crystal	space group	system	functional	remark	volume [Å³ per atom]	experiment
tetragonal InNaO	P4/mmm, #123	-	DFT (PBE)	-	17.5	-
trigonal WMoSe₂TeS	P3m1, #156	(1+1) SL	rev-vdW-DF2	-	21.0	-
monoclinic Sn₂Ge₂SSeTe₂	Pm, #6	(4+4) SL	DFT-LDA	-	25.8	-
hexagonal GeSi₂C₃	P6₃mc, #186	-	DFT (PBEsol)	-	10.9	-
BaAgBi	P63/mmc	-	DFT (PBE)	-	35.1	volume 32.17 Å³/atom (293 K, diffraction)
hexagonal ScGaO₃	P6₃/mmc, #194	-	DFT-LDA	-	10.7	-
tetragonal ZnSnO₂	P4mm, #99	(3+3) SL	PBE+D3(BJ)	-	15.7	-
monoclinic Pt₂NiPdSi₄	Pm, #6	(2+2) SL	MACE-MPA-0 (machine-learned potential)	-	14.4	-
CsSnICl2	P4/mmm	-	DFT (PBE)	-	40.2	-
monoclinic Zn₃SSeTe	Cm, #8	-	PET-OMat-S (machine-learned potential)	-	24.2	-
monoclinic PtPdTe₄	P2/m, #10	-	PET-MAD-S 1.6 (machine-learned potential)	-	25.8	-
triclinic LaYH₂O₄	P-1, #2	(2+2) SL	MACE-MPA-0 (machine-learned potential)	-	12.5	-
Cd2ZnHgS2Se2	Pm	2 + 2 superlattice	Stillinger-Weber (force field)	-	25.0	-
monoclinic K₄Cl₂IBr	P2/m, #10	(3+3) SL	DFT-LDA	-	31.9	-
trigonal ordered Sn₀.₅Ge₀.₅Se₂	P-3m1, #164	(2+2) SL	PBE+D3(BJ)	-	23.6	-
tetragonal CoNiSi₄	P4/mmm, #123	(1+1) SL	SevenNet-0 (machine-learned potential)	-	13.1	-
orthorhombic ordered Si₀.₅Ge₀.₅	Pmma, #51	(4+4) SL	LAK	-	22.2	-
hexagonal WMoSe₂S₂	P-6m2, #187	(2+2) SL	PBE+D3(BJ)	-	18.5	-
rhombohedral CdZnSeS	R3m, #160	-	DFT (PBEsol)	-	23.5	-
tetragonal Mg₃SSe₂	I-4m2, #119	-	DFT (PBEsol)	-	24.9	-
rhombohedral CdHgSeTe	R3m, #160	-	Stillinger-Weber (force field)	-	30.7	-
CoRh	P4/mmm	1 + 1 superlattice	PET-OMat-S (machine-learned potential)	-	12.3	-
orthorhombic ordered InP₀.₅As₀.₅	Pmn2₁, #31	-	DFT (PBE)	-	28.0	-
CuAu-ordered GaAs₀.₅P₀.₅	P-4m2, #115	(1+1) SL	PET-OMat-S+D3(BJ) (machine-learned potential)	-	21.5	-
AuCuPd	P2/m	1 + 1 superlattice	EAM (force field)	doubtful: it relaxed to a cell whose proportions differ from the given one's by over 8%	14.7	-
orthorhombic Mg₂ZnCdHg₂Te₆	Pmn2₁, #31	(2+2) SL	PET-OMAD-S (machine-learned potential)	-	32.9	-
HfTaZr2Nb2N6	P3m1	1 + 1 superlattice	r2SCAN meta-GGA	-	11.3	-
hexagonal-diamond Ge	P63/mmc	-	DFT (PBEsol)	-	23.0	Ge (Fd-3m): volume 22.63 Å³/atom (298 K, diffraction)
HfSSe	P3m1	-	rev-vdW-DF2	-	23.5	-
Ga4PAs2Sb	Amm2	-	GFN1-xTB (tight binding)	-	24.8	-
tetragonal PbTiO3	P4mm	-	MACE-MPA-0+D3(BJ) (machine-learned potential)	-	13.5	volume 12.67 Å³/atom (158 K, diffraction)
trigonal InGa₂AsSb₂	P3m1, #156	-	PET-MAD-S 1.6 (machine-learned potential)	-	28.7	-